DFT results

Formula & Symmetry & observed & Theory & Mean atomic volume [Å3/atom] \\
\hline
Ca2AsI & R-3m & volume = 31.10 Å³/atom (diffraction) & DFT (LDA) & 28.6 \\
cubic SrF2 & - & volume = 15.54 Å³/atom (diffraction) & DFT-PBE & 16.9 \\
Ga2PSb & R-3m & - & PET-OMat-S (machine-learned potential) & 20.7 \\
tantalum titanium carbide (Ta2TiC3) & Immm & - & PET-OMAD-S (machine-learned potential) & 10.6 \\